Simulation summary

We ran DFT (PBE) on HfTiO4 (hafnium titanate) [Pc] ([010] axis strained uniaxially by +2.4%) and found that its length of lattice vector a is 4.953 Å, its b-axis length is 5.104 Å, its c is 5.318 Å, its density ρ is 7.235 g/cm3, its mean nearest-neighbour distance is 1.930 Å and its distance from oxygen to the closest atom in its first coordination shell is 1.848 Å. In the lab, unstrained HfTiO4 (Pbcn) shows a density of 7.21 g/cm³.
We ran PBEsol+D3(BJ) on In2B2AsSb3 [Pmm2] and found that its electronic density of states near the Fermi level (within about 0.2 eV) is 0.158 states/eV per atom.
We ran DFT (PBEsol) on wurtzite magnesium monoxide and found that its atomic volume is 11.9 Å³ per atom. In experiments on MgO (Fm-3m), the volume is 9.35 Å³/atom (300 K, diffraction).
We ran DFT (PBE) on 15R-carborundum and found that its hole effective mass (harmonic mean over directions) is 0.609 m0. In the lab, SiC (phase not stated) shows a hole mass of 1 m_e.
When Cr2SSe [P4mm] (on the lattice of Fe2SSe) is calculated with rev-vdW-DF2, the electronic density of states near the Fermi level (within about 0.2 eV) is 0.897 states/eV per atom, the Fermi-surface average of vF is 2.334 10⁵ m/s, the spin polarization around the Fermi energy is 43.28 % and the maximum spin magnetic moment on a single atom is 0.445 μ_B.
We ran rev-vdW-DF2 on Ag2ClI [Amm2] (remark: doubtful) and found that its electronic density of states near the Fermi level (within about 0.2 eV) is 0.031 states/eV per atom.
We ran vdW-DF-cx on VTaNbC3 [P3m1] and found that its electronic density of states near the Fermi level (within about 0.4 eV) is 0.440 states/eV per atom.
When Mg4SSe2Te [Pmm2] is calculated with PW91, the atomic volume is 28.2 Å³ per atom.
When rock-salt lanthanum monophosphide is calculated with PW91, the atomic volume is 27.9 Å³ per atom. Experimentally, it has a volume of 27.18 Å³/atom (diffraction).
We ran DFT (PBE) on Ni5Au2 [C2/m] (ε_biax = -3% in the (001) plane) and found that its magnetic moment per atom is 0.37 μB per atom.
When Pb3Cd2Se5 [C2/m] (ε_biax = -1% in the (001) plane) is calculated with HSE06@PBE, the theoretical energy gap is 0.86 eV.
We ran DFT (PBEsol) on a two-dimensional (2D) nanosheet of MoSe2 (molybdenum(IV) selenide) and found that its theoretical energy gap is 1.45 eV.
When CdCl2 (cadmium dichloride) [P-3m1] is calculated with PBE0@PBE, the theoretical minimum direct band gap is 5.665 eV. Measurements on CdCl2 (R-3m) find a band gap of 6.4 eV (single crystal, near-normal-incidence reflectance).
We ran DFT (PBEsol) on wurtzite zinc telluride (under 4 GPa) and found that its low-frequency dielectric constant is 10.3. In experiments on ZnTe (F-43m) at ambient pressure, the static permittivity is 9.7.
We ran DFT (PBE) on W3Mo2 [C2/m] (ε_biax = -2% in the (010) plane) and found that its electronic density of states near the Fermi level (within about 0.2 eV) is 0.530 states/eV per atom and its ⟨σ∥⟩ (tension positive) is -10.65 GPa.
We ran LDA (VWN) on ZrTiSe4 [P-3m1] and found that its electronic density of states near the Fermi level (within about 0.2 eV) is 0.245 states/eV per atom.